{"compound": "Ca1 Cu1 Ge1 Si2", "space_group": "I4mm", "method": "optB88-vdW", "DOS near E_F (about ±0.2 eV) [states/eV per atom]": 0.220}
{"compound": "Hf3Si2", "space_group": "P4/mbm", "system": "-0.5% biaxial strain in the (001) plane", "method": "DFT-r2SCAN", "cell length a [Å]": 6.964, "c-axis length [Å]": 3.677, "mass per unit volume [g/cc]": 11.02, "mean nearest-neighbor separation [Å]": 2.612, "d_min(Si–first shell) [Å]": 2.435, "longest center-to-vertex distance in the Si coordination polyhedron [Å]": 2.788, "measured": "unstrained Hf3Si2 (P4/mbm): a = 6.982 Å (powder, Debye-Scherrer X-ray diffraction); unstrained Hf3Si2 (U3Si2 type, P4/mbm): density 10.92 g/cm³"}
{"compound": "Al1 C2 Hf4 Si1", "space_group": "P-6m2", "method": "DFT-r2SCAN", "mean atomic volume [Å^3/atom]": 16}
{"compound": "Ta5 V1", "space_group": "P4/mmm", "system": "+1.5% uniaxial strain along [110]", "method": "DFT-PBEsol", "calculated bandgap energy [eV]": 0.0}